First-principles data

BLYP run on Fe3Al2Si3 (P-1), (010) surface, 11.8 Å film finished: calculated bandgap energy = 0.00 eV [expt.: bulk Fe3Al2Si3 (P-1): band gap 0.18 eV (polycrystal, Arrhenius plot of resistivity)]
DFT (LDA) run on rhombohedral BiSbTe3 (No. 160), isolated sheet, 1 monolayer finished: calculated bandgap energy = 0.76 eV
r²SCAN+rVV10 run on Hg3Zn3TeS2Se3 (P31m) finished: calculated bandgap energy = 0.53 eV
revPBE run on Al5P4As (I-4), (100) surface, 4.4 Å film finished: calculated bandgap energy = 0.86 eV